{"compound": "BaFeTe3", "space_group": "Aea2", "method": "r2SCAN+rVV10", "largest local moment [μB]": 3.21, "saturation magnetisation μ_0M_s [T]": 0.00, "min(E_non-FM) − EFM [meV per magnetic atom]": -71}
{"compound": "Te2Br", "space_group": "C2/m", "method": "r2SCAN+rVV10", "average volume per atom [A^3/atom]": 34.4, "observed": "Te2Br (Pnma): volume 31.98 Å³/atom (diffraction)"}
{"compound": "In2TeS5", "space_group": "P-1", "method": "HSE06+D3", "calculated minimum vertical gap between the valence and conduction bands [eV]": 2.12, "volumetric mass density [g/cm3]": 4.69}
{"compound": "InNbRuS5", "space_group": "P1", "method": "r2SCAN+rVV10", "volumetric mass density [g/cm3]": 5.01, "energy relative to competing phases [meV/atom]": 117, "cohesion energy [eV per atom]": 4.78, "DOS(EF) [per eV per atom]": 0.11}
{"compound": "Ni11Ir", "space_group": "P4/mmm", "method": "r²SCAN", "remark": "the magnetic order is undecided", "largest local moment [μB]": 0.83, "saturation magnetisation μ_0M_s [T]": 0.78, "abs((N_↑ − N_↓)/(N_↑ + N_↓)) at EF [%]": 68, "min(E_non-FM) − EFM [meV per magnetic atom]": 4}
{"compound": "Rb2HgP", "space_group": "R-3m", "method": "HSE06", "calculated band gap [eV]": 0.00}
{"compound": "Ru3Te5", "space_group": "Cmc21", "method": "r2SCAN+rVV10", "remark": "the magnetic order is undecided", "largest local moment [μB]": 0.42, "saturation magnetisation μ_0M_s [T]": 0.01, "abs((N_↑ − N_↓)/(N_↑ + N_↓)) at EF [%]": 13, "min(E_non-FM) − EFM [meV per magnetic atom]": 1}
{"compound": "MgCoTe3", "space_group": "Pmn21", "method": "r2SCAN+rVV10", "largest local moment [μB]": 1.39, "abs((N_↑ − N_↓)/(N_↑ + N_↓)) at EF [%]": 94}
{"compound": "SrZnNiO3", "space_group": "Pmc21", "method": "r2SCAN+U", "saturation magnetisation μ_0M_s [T]": 0.00, "min(E_non-FM) − EFM [meV per magnetic atom]": -76}
{"compound": "Mg3B2N4", "space_group": "I-4", "method": "r²SCAN", "magnetic moment [μ_B/atom]": 0.00}
{"compound": "TiSnWO7", "space_group": "P21/c", "method": "r2SCAN+rVV10", "average volume per atom [A^3/atom]": 11.5}
{"compound": "FeIn4Si5", "space_group": "P3m1", "method": "r²SCAN", "volumetric mass density [g/cm3]": 5.16}